Calculated properties

Li2IrGa (F-43m, no. 216), (110) surface plane, film thickness 6.3 Å; DFT (r2SCAN); workfunction 3.74 eV
MgHf2N3I (P4/mmm, no. 123), (110) surface plane, film thickness 4.5 Å; DFT (LDA); conduction band minimum below the vacuum level 3.92 eV
SrMg3Se4 (Pm-3m); PET-OMAD-S (machine-learned potential); MgSe–SrSe mixing energy (Fm-3m endmembers as reference) 128.7 meV atom⁻¹
ordered CoGa0.5Al0.5 (P4/mmm, no. 123), (110) surface plane, film thickness 8.0 Å; DFT (LDA); workfunction 4.95 eV
MgZnSe2 (P3m1); AM05; directionally averaged hole effective mass (harmonic mean) 0.354 m0
2H-TaS2, isolated sheet, N = 3 layers; DFT (LDA); workfunction 6.21 eV; vs experiment: TaS2 (P63/mmc): work function 5.6 eV
TiO2 (I4/m, no. 87), Nb_Ti defect, site fraction 1/12; AM05 (remark: doubtful: it includes the strain energy of another functional's geometry); ΔE_sub 0.90 eV
In3GaSb4 (P-43m); DFT (LDA); bulk modulus B_0 49 GPa
B2NP (P3m1, no. 156), (11-20) surface plane, film thickness 7.2 Å; DFT-PBE; mean nearest-neighbour (NN) spacing 1.628 angstrom; film thickness t from the outermost nuclear positions 6.546 angstrom; smallest interatomic separation 1.443 angstrom
ordered In0.5Ga0.5As0.5Sb0.5 (Pmm2, no. 25), (010) surface plane, film thickness 11.0 Å; SevenNet-l3i5+D3(BJ) (machine-learned potential); surface formation energy 0.61 J/m²
ScSe (I4/mmm, no. 139), Br_Se defect, biaxial ε_∥ = -1.6% on (001), doping level 1/16; DFT-PBE; ΔE_sub 1.59 eV
NiCu (P-6m2); DFT-PBEsol; V/N 10.8 Å^3/atom
Ba2ZrRuO6 (P4/mmm, no. 123); MACE-MPA-0 (machine-learned potential); modulus of rigidity (Hill average) 73.72 GPa; E_VRH 191.1 GPa; elastic stiffness c11 254.4 GPa; elastic stiffness c12 113.8 GPa; elastic stiffness c13 104.1 GPa; elastic stiffness c33 253.7 GPa
NiAl2 (Immm), (001) surface, 8.0 Å film; DFT (r2SCAN) (remark: doubtful: it includes the strain energy of another functional's geometry); surface formation energy 1.77 J/m²
ordered ScIn0.5Al0.5O3 (R3, no. 146), neutral Sc_i defect, 40-atom supercell, elemental reference states; DFT-PBEsol; defect formation enthalpy ΔH_f 1.75 eV
FePt, slab cut parallel to the (110) plane, t ≈ 8 Å, outermost Fe atoms replaced with Ni; DFT-PBEsol; density of states within about 0.2 eV of the Fermi energy 0.874 states/eV per atom; spin polarisation in the vicinity of the Fermi level -25.74 %; maximum local spin moment 3.033 μ_B
w-AlN, (10-10) surface plane, film thickness 5.4 Å; DFT-PBEsol; conduction band minimum below the vacuum level 3.19 eV; vs experiment: AlN (P63mc): electron affinity 1.9 eV
PbMgSeTe (R3m, no. 160), (11-20) surface plane, film thickness 6.4 Å; DFT (r2SCAN) (remark: doubtful: it includes the strain energy of another functional's geometry); surface formation energy 0.51 J/m²
LiFeAs (P4/nmm), (100) surface, 3.8 Å film; SevenNet-l3i5 (machine-learned potential); surface formation energy 1.01 J/m²
Mg2Hg2Se3S (Fmm2); PET-OMat-S+D3(BJ) (machine-learned potential); modulus of rigidity (Hill average) 13.79 GPa; E_VRH 37.90 GPa; frequency of the highest optical mode at Γ in the computed cell 342.2 cm-1; MgHgS2–MgHgSe2 mixing energy (P-4m2 endmembers as reference) 2.220 meV atom⁻¹; isotropic Poisson ratio (VRH) 0.375; longitudinal wave speed c_L in a polycrystal 3.506 km/s
Hf4ZrNbC2N4 (Amm2, no. 38); PET-OMAD-S (machine-learned potential); bulk modulus B_0 253 GPa
wurtzite GaAs (P63mc), (10-10) surface, 6.9 Å film; HSE06@PBE; calculated minimum direct energy gap 1.769 eV; vs experiment: bulk GaAs (zincblende, F-43m): band gap 1.4 eV
TiMoC (P3m1, no. 156), (11-20) surface plane, film thickness 6.0 Å; RPBE; density of states within about 0.2 eV of the Fermi energy 0.861 states/eV per atom
SiC (R3m), P substituting for Si, under -1% of biaxial strain in the (111) plane, 1 in 16; DFT-PBE (remark: doubtful); total spin magnetic moment of the cell 0.111 μ_B; maximum local spin moment 0.006 μ_B
ordered NbAs0.5P0.5 (Imm2, no. 44), Te_P defect, site fraction 1/9; r2SCAN+SOC (remark: doubtful: it includes the strain energy of another functional's geometry); ΔE_sub 2.14 eV
Fe3Co2Ni (P4/mmm, no. 123), neutral Fe_Co defect, supercell size: 24 atoms; DFT (LDA); average nearest-neighbor outward relaxation at the defect site 0.000 angstrom; maximum change in position of a host atom 0.020 angstrom
monoclinic Y2O3, neutral V_Y defect (site 2 of 3), 30-atom cell, O-rich growth conditions; DFT (r2SCAN) (remark: doubtful: it includes the strain energy of another functional's geometry); defect formation enthalpy ΔH_f 4.19 eV
SrMgSe2 (R-3m, no. 166), Rb_Sr defect, -1.5% biaxial strain in the (0001) plane (cubic {111}), 1 in 7 substituted; PBE+D3 (remark: doubtful: it includes the strain energy of another functional's geometry); ΔE_sub 3.05 eV
Ru2Co4PtGe2Si2 (P3m1, no. 156); MS2; magnetization M 0.35 μB/atom
Si5C (I-4m2), (100) surface, 3.6 Å film, hydrogen-capped; PBE+D3; VBM depth below vacuum 4.27 eV
HfZr2TiO8 (Pm), neutral O vacancy (site 4 of 8), 24-atom cell, from the pure elements; MACE-MPA-0+D3(BJ) (machine-learned potential); defect formation enthalpy ΔH_f 4.25 eV
C (Fd-3m), (110) surface, 5.0 Å film, hydrogen-capped; GLLB-SC; calculated VBM–CBM gap 5.53 eV; vs experiment: bulk C (diamond, Fd-3m): band gap 5.4 eV (300 K)